Compound  Symmetry  Theory  Result  experiment
Ba2LiN4Re  P21/m, no. 11  r²SCAN  lattice constant a 6.540 Å; lattice constant b 6.002 Å; lattice constant c 7.484 Å  a = 6.51, b = 5.989, c = 7.374 Å (single crystal, single-crystal X-ray diffraction, on the paper's own axes)
Mg2ZnCdS3Se  P4/mmm  r²SCAN  bulk modulus 81 GPa  -